First-principles data

In the lab, HgSe (F-43m) shows a Debye temperature of 151 K.
Q: What does SevenNet-0 (machine-learned potential) give for zinc-blende HgSe [#216]?
A: The polycrystalline P-wave velocity is 2.679 km s⁻¹, the polycrystalline transverse sound velocity is 1.100 km s⁻¹ and the Debye temperature ΘD from the average sound velocity is 118.2 K.

Task: estimate the PET-OMAD-S (machine-learned potential) result for pyrite-type PdAs2.
Answer: polycrystalline P-wave velocity 4.934 km s⁻¹, polycrystalline transverse sound velocity 2.638 km s⁻¹ and Debye temperature ΘD from the average sound velocity 335.1 K

Task: estimate the PET-OMat-S (machine-learned potential) result for rock-salt GeS [#225].
Answer: polycrystalline P-wave velocity 5.130 km s⁻¹, polycrystalline transverse sound velocity 2.941 km s⁻¹ and Debye temperature ΘD from the average sound velocity 357.8 K

Q: What does PET-OMat-S (machine-learned potential) give for HgVAl4Se8 [#216]?
A: The polycrystalline P-wave velocity is 4.369 km s⁻¹, the polycrystalline transverse sound velocity is 2.205 km s⁻¹ and the Debye temperature ΘD from the average sound velocity is 259.0 K.

In the lab, MgO (Fm-3m) shows a longitudinal speed of sound of 9.771 km/s (polycrystal, 99.95% dense, 295 K, ultrasonic interferometry), a transverse speed of sound of 6.03 km/s and a Debye temperature of 950 K (from elastic constants, approximate value).
Q: What does CHGNet 0.3.0 (machine-learned potential) give for MgO [#225]?
A: The polycrystalline P-wave velocity is 8.158 km s⁻¹, the polycrystalline transverse sound velocity is 4.748 km s⁻¹ and the Debye temperature ΘD from the average sound velocity is 736.9 K.

Task: estimate the PET-OMat-S (machine-learned potential) result for Al3PAs2 [#9].
Answer: polycrystalline P-wave velocity 6.298 km s⁻¹, polycrystalline transverse sound velocity 3.599 km s⁻¹ and Debye temperature ΘD from the average sound velocity 421.1 K

Task: estimate the PET-OMat-S (machine-learned potential) result for NiCd4 [Im-3m].
Answer: polycrystalline P-wave velocity 3.454 km s⁻¹, polycrystalline transverse sound velocity 1.891 km s⁻¹ and Debye temperature ΘD from the average sound velocity 221.3 K

Task: estimate the PET-OMat-S (machine-learned potential) result for Ti4CN3 [#221].
Answer: polycrystalline P-wave velocity 9.751 km s⁻¹, polycrystalline transverse sound velocity 5.774 km s⁻¹ and Debye temperature ΘD from the average sound velocity 891.4 K

In experiments on FeSi (P213), the Debye temperature is 515 K (calorimetric).
Task: estimate the WC result for epsilon-FeSi [P213].
Answer: polycrystalline P-wave velocity 7.911 km s⁻¹, polycrystalline transverse sound velocity 4.580 km s⁻¹ and Debye temperature ΘD from the average sound velocity 685.4 K

Task: estimate the PET-MAD-S 1.6 (machine-learned potential) result for Pb3GeSe4 [Pm-3m].
Answer: polycrystalline P-wave velocity 3.349 km s⁻¹, polycrystalline transverse sound velocity 1.829 km s⁻¹ and Debye temperature ΘD from the average sound velocity 199.8 K

Q: What does PET-OMat-S (machine-learned potential) give for TaCo3 [Pm-3m] (on the lattice of FeCo3)?
A: The polycrystalline P-wave velocity is 6.513 km s⁻¹, the polycrystalline transverse sound velocity is 3.497 km s⁻¹ and the Debye temperature ΘD from the average sound velocity is 521.8 K.

Experimentally, Cu (Fm-3m) has a longitudinal speed of sound of 5010 m/s (298 K, rolled), a transverse speed of sound of 2.26 km/s (polycrystal, 293 K) and a Debye temperature of 315 K (3-layer polytype, calorimetric, Debye curve matched to heat capacity at half of 3R).
Q: What does DFT (LDA) give for Cu [#225] (remark: doubtful)?
A: The polycrystalline P-wave velocity is 5.428 km s⁻¹, the polycrystalline transverse sound velocity is 2.596 km s⁻¹ and the Debye temperature ΘD from the average sound velocity is 392.2 K.

Task: estimate the EAM (force field) result for TiWCo4 [#216].
Answer: polycrystalline P-wave velocity 5.429 km s⁻¹, polycrystalline transverse sound velocity 2.752 km s⁻¹ and Debye temperature ΘD from the average sound velocity 391.4 K

Measurements on Ge (Fd-3m) find a longitudinal speed of sound of 5400 m/s. Measurements on Ge (cubic, Fd-3m) find a transverse speed of sound of 3.207 km/s (0 K). Measurements on Ge (diamond, Fd-3m) find a Debye temperature of 370 K (0 K).
Q: What does GFN1-xTB (tight binding) give for Ge [#96]?
A: The polycrystalline P-wave velocity is 4.522 km s⁻¹, the polycrystalline transverse sound velocity is 2.668 km s⁻¹ and the Debye temperature ΘD from the average sound velocity is 312.3 K.

Q: What does PET-OMAD-S (machine-learned potential) give for L12 Pt3Sn [#221]?
A: The polycrystalline P-wave velocity is 3.967 km s⁻¹, the polycrystalline transverse sound velocity is 1.831 km s⁻¹ and the Debye temperature ΘD from the average sound velocity is 243.5 K.

Q: What does SevenNet-0 (machine-learned potential) give for SrPbO3 [Pm-3m] (on the lattice of SrTiO3)?
A: The polycrystalline P-wave velocity is 6.414 km s⁻¹, the polycrystalline transverse sound velocity is 3.100 km s⁻¹ and the Debye temperature ΘD from the average sound velocity is 449.8 K.

Task: estimate the MACE-MPA-0 (machine-learned potential) result for antiperovskite Sc3BIn [#221].
Answer: polycrystalline P-wave velocity 5.639 km s⁻¹, polycrystalline transverse sound velocity 3.442 km s⁻¹ and Debye temperature ΘD from the average sound velocity 416.0 K

Task: estimate the SevenNet-l3i5 (machine-learned potential) result for cubic SrSnO3 [Pm-3m] (at 12 GPa).
Answer: polycrystalline P-wave velocity 7.220 km s⁻¹, polycrystalline transverse sound velocity 4.044 km s⁻¹ and Debye temperature ΘD from the average sound velocity 570.8 K

Q: What does PET-MAD-S 1.6 (machine-learned potential) give for NaMoSe3 [#221]?
A: The polycrystalline P-wave velocity is 3.939 km s⁻¹, the polycrystalline transverse sound velocity is 0.999 km s⁻¹ and the Debye temperature ΘD from the average sound velocity is 116.5 K.

When BaB6 (Pm-3m) is measured, the Debye temperature is 824 K.
Q: What does DFT (r2SCAN) give for BaB6 [#221]?
A: The polycrystalline P-wave velocity is 8.800 km s⁻¹, the polycrystalline transverse sound velocity is 5.669 km s⁻¹ and the Debye temperature ΘD from the average sound velocity is 830.6 K.

Q: What does PET-OMat-S+D3(BJ) (machine-learned potential) give for ZrPtSi [F-43m]?
A: The polycrystalline P-wave velocity is 5.139 km s⁻¹, the polycrystalline transverse sound velocity is 2.648 km s⁻¹ and the Debye temperature ΘD from the average sound velocity is 333.1 K.

Q: What does PET-OMat-S (machine-learned potential) give for ZnCo2Te4 [Fd-3m]?
A: The polycrystalline P-wave velocity is 3.774 km s⁻¹, the polycrystalline transverse sound velocity is 2.002 km s⁻¹ and the Debye temperature ΘD from the average sound velocity is 232.0 K.

Task: estimate the MACE-MPA-0 (machine-learned potential) result for Cu3Au-type TiPt3 (using the VPt3 cell parameters).
Answer: polycrystalline P-wave velocity 4.983 km s⁻¹, polycrystalline transverse sound velocity 2.631 km s⁻¹ and Debye temperature ΘD from the average sound velocity 354.2 K

Q: What does SevenNet-l3i5 (machine-learned potential) give for VZn3 [#221]?
A: The polycrystalline P-wave velocity is 5.106 km s⁻¹, the polycrystalline transverse sound velocity is 2.459 km s⁻¹ and the Debye temperature ΘD from the average sound velocity is 340.9 K.